DFT results

Ba1 O3 Ti1 in No. 87, +1% biaxial strain in the (001) plane by PET-OMat-S (machine-learned potential) => volume per atom 16.1 A^3/atom [measured: unstrained Ba1 O3 Ti1 (R3m): volume = 12.83 Å³/atom (diffraction)]
Al2 Co1 Cu1 in No. 160 by PET-OMat-S (machine-learned potential) => volume per atom 13.3 A^3/atom
Pt2 Si1 in No. 194, at 3 GPa by PBE => volume per atom 14.9 A^3/atom [measured: Pt2 Si1 (I4/mmm) at ambient pressure: volume = 15.49 Å³/atom (diffraction)]
Ba1 O6 Pb1 Ti2 in No. 123 by PBE => volume per atom 12.7 A^3/atom
Ca1 Mn1 O3 in No. 221 by LDA (remark: not the ground state) => volume per atom 10.0 A^3/atom
Hf1 Sn1 Te4 in No. 82 by PBE => volume per atom 41.1 A^3/atom
rutile TiO$_{2}$ by GFN1-xTB (tight binding) => volume per atom 9.3 A^3/atom [measured: volume = 10.40 Å³/atom (diffraction)]
Bi1 Cl6 Cu1 K2 in No. 225 by SevenNet-l3i5 (machine-learned potential) => volume per atom 28.6 A^3/atom
Ag1 Br2 Cu1 in No. 160, +2.25% uniaxial strain along [0001] by PBE => volume per atom 27.1 A^3/atom
GeS in R3m, -1.5% biaxial strain in the (0001) plane by RPBE (remark: doubtful: it relaxed to a cell whose proportions differ from the given one's by over 8%) => volume per atom 22.8 A^3/atom [measured: unstrained GeS (Pnma): volume = 20.48 Å³/atom (diffraction)]
Ag2SnCl6 in Fm-3m by PBE => volume per atom 26.1 A^3/atom
Si1 Zr1 in No. 65 by LAK => volume per atom 18.8 A^3/atom [measured: Si1 Zr1 (Cmcm): volume = 17.49 Å³/atom (diffraction)]
half-Heusler YNiBi by r2SCAN => volume per atom 22.4 A^3/atom
Co3 Cu3 V2 in No. 12, -1.5% uniaxial strain along [001] by PBEsol => volume per atom 11.0 A^3/atom
Ga1 In3 Se4 in No. 156 by MACE-MPA-0+D3(BJ) (machine-learned potential) => volume per atom 28.9 A^3/atom
Cd1 Te1, at 4 GPa by Stillinger-Weber (force field) => volume per atom 30.5 A^3/atom [measured: Cd1 Te1 (F-43m) at ambient pressure: volume = 34.01 Å³/atom (diffraction)]
Au2CuSn3 in C2/m by PET-MAD-S 1.6 (machine-learned potential) => volume per atom 21.5 A^3/atom
Mo1 N2 W1 in No. 44, -1% uniaxial strain along [100] by PET-OMAD-S (machine-learned potential) => volume per atom 10.0 A^3/atom
Ag5 Ba2 Gd1 Se6 in No. 12 by PBE+U => volume per atom 26.4 A^3/atom
F1 Mn1 N1 in No. 31, -1% uniaxial strain along [001] by PBEsol => volume per atom 10.5 A^3/atom
Nb2 Ru9 Ta1 in No. 65, +1.6% biaxial strain in the (100) plane by PBEsol => volume per atom 14.6 A^3/atom
Br1 C2 Y3 in No. 164, +1.5% biaxial strain in the (0001) plane by LDA => volume per atom 18.9 A^3/atom
Hf3 Nb1 O8 in No. 221, at 3 GPa by MACE-MPA-0 (machine-learned potential) => volume per atom 10.7 A^3/atom
AuCd4 in Ccce by revPBE+D3(BJ) => volume per atom 21.9 A^3/atom